Simulation summary

* SnH6C2P2O6 (space group P31c): HSE06 calculated energy gap 6.56 eV
* CrVO4-type GaPO4: HSE06 calculated energy gap 5.33 eV [lab value: GaPO4 (P3121): band gap 7.1 eV]
* InS (space group I4/mcm): HSE06 calculated energy gap 0.57 eV [lab value: InS (orthorhombic, Pnnm): band gap 2.07 eV (4.2 K)]
* KScTe2 (space group Fd-3m): r²SCAN+rVV10 calculated energy gap 1.00 eV
* TiGe3O8 (space group C2/m): an optimally tuned hybrid with spin-orbit coupling calculated energy gap 4.23 eV
* chalcopyrite-type ZnSiP2: HSE06 calculated energy gap 2.00 eV [lab value: band gap 2.07 eV (chalcopyrite)]
* Pb2Gd22O35 (space group P2/m): HSE06 calculated energy gap 1.98 eV
* Si4N5 (space group R-3): HSE06 calculated energy gap 4.00 eV
* Ca2Al2O5 (space group Ima2): r2SCAN calculated energy gap 4.34 eV
* Y4O5Se (space group P-3m1): HSE06 calculated energy gap 3.25 eV
* Rb2CaHfO4 (space group P2/c): HSE06 calculated energy gap 5.26 eV
* As2Te3 (space group P21/c): DD-RSH-CAM with spin-orbit coupling calculated energy gap 0.99 eV [lab value: band gap 1.0 eV]